Mn2Fe6S11 in C2 was studied in r2SCAN meta-GGA, where its atomic volume equals 21.0 Å³/atom.

LiCuO (lithium copper oxide) in P4/mmm, #123 was studied in r²SCAN+rVV10, where its atomic volume equals 10.1 Å³/atom. As measured, LiCuO (I4/mmm) has a volume of 11.50 Å³/atom (diffraction).